PW91 gives Ge1 O4 Si1(100) (space group P-421m) (t_film = 8.5 Å) (remark: doubtful: it includes the strain energy of another functional's geometry) a surface energy of 0.8 J/m2. rev-vdW-DF2 predicts that neutral Mo_S (site 1 of 3) in Mo1 S3 Se1 Ta1 (space group P3m1) (simulation box of 24 atoms) has a mean outward shift of the defect site's first shell of neighbours of -0.157 Å and a largest shift of a host atom of 0.157 Å. PBE0@PBE gives Al1 Ga2 P3 (space group Cmc21) a computed band gap of 3.0 eV. HSE06@PBE gives wurtzite cadmium selenide(11-20) (t_film = 6.4 Å) a computed smallest direct gap of 2.567 eV. Experiment gives bulk CdSe (P63mc) a band gap of 1.74 eV (300 K). r2SCAN gives Ge_Si (next to 4 Si and 4 Zr) in zirconium disilicide (space group Cmcm) (Ge doping level: 12.5%) a lattice constant a of 3.705 Å, a lattice constant b of 14.90 Å, a lattice constant c of 3.680 Å, a mean distance from the doped site to its 8 nearest neighbours of 2.728 Å and a change in volume per atom of 1.078 %. PBEsol gives neutral V_Al in lithium aluminide (space group I41/amd) ((001) biaxial strain ε = -0.75%, 32-atom cell, Al-rich limit) a formation energy of 0.8 eV. LDA predicts that Fe3 Mn1(010) (space group Cmmm) (t_film = 3.9 Å) (remark: doubtful) has a work function of 5.2 eV. PBEsol predicts that lanthanum yttrium oxide(11-20) (space group P3m1) (t_film = 3.8 Å) has an electron affinity of 1.5 eV. PBEsol predicts that Hf3CN2 (space group I4/mmm) (remark: doubtful: it includes the strain energy of another functional's geometry) has a formation energy of -1.7 eV/atom. PBEsol predicts that a thin film exposing the (110) face of zinc sulfide (roughly 10 Å in thickness, outermost S sites occupied by Se) has an ionization potential of 5.7 eV. AM05 gives neutral Fe_Sn in Heusler Ru2FeSn (simulation box of 32 atoms) a density of states within about 0.4 eV of the Fermi level of 0.868 states/eV per atom, a spin polarisation near the Fermi level of 22.33 %, a net spin moment of the cell of 35.46 μB and a largest spin moment on one atom of 3.047 μB. r2SCAN gives zinc-blende SiGe(110) (7.9 Å film with H-terminated surfaces) an ionization potential of 4.7 eV. r2SCAN predicts that Mo1 Ru3 (space group P63/mmc) has a lattice constant a of 5.461 Å and a lattice constant c of 4.328 Å. r2SCAN gives tetragonal lead tungstate a computed band gap of 3.7 eV. Measurements on it find an optical gap of 4.3 eV (exciton peak from polarized reflectivity). optB88-vdW predicts that Hf1 N2 Ti1 (space group P4/mmm) has a density of states within about 0.4 eV of the Fermi level of 0.402 states/eV per atom. PET-OMAD-S (machine-learned potential) predicts that a 2D sheet of Hf4 S1 Se3 Te4 (remark: doubtful: the cell and its end members may not have kept one structure) has an energy of mixing from HfSeTe and HfSTe as such sheets of -0.743 meV/atom. PBE+D3(BJ) predicts that InGaAl2As2Sb2 (space group Fmm2) has a formation energy of -0.2 eV/atom. AM05 gives the (110) surface of Fe2CoNi (space group P4/mmm) (4.1 Å film) a density of states within about 0.2 eV of the Fermi level of 0.836 states/eV per atom, a spin polarisation near the Fermi level of -61.45 % and a largest spin moment on one atom of 2.928 μB. r2SCAN+rVV10 gives Al5 B1 N6 (space group P-62m) (remark: doubtful: it includes the strain energy of another functional's geometry) an energy of mixing from BN and AlN in the P-6m2 structure of 135.5 meV/atom. HSE06 predicts that a (110) film of SrCaPBr (about 9 Å thick (on the ordered crystal's own axes), with Zn for the outermost Ca) has a computed band gap of 0.0 eV. LDA predicts that neutral V_P (site 2 of 4) in Al1 Ga1 P2 (space group P1) (simulation box of 32 atoms) (remark: doubtful) has a net spin moment of the cell of 0.309 μB and a largest spin moment on one atom of 0.035 μB. PBE gives nickel(001) (t_film = 5.2 Å) a magnetic moment of 0.7 μB/atom. PBE+D3 predicts that neutral V_Na in Na1 P1 Sn1 (space group P63mc) (24 atoms per supercell, pure elements as reference) (remark: doubtful: it includes the strain energy of another functional's geometry) has a formation energy of 1.7 eV. r2SCAN predicts that L21 NbRu2Al(110) (t_film = 8.6 Å) has a work function of 4.5 eV.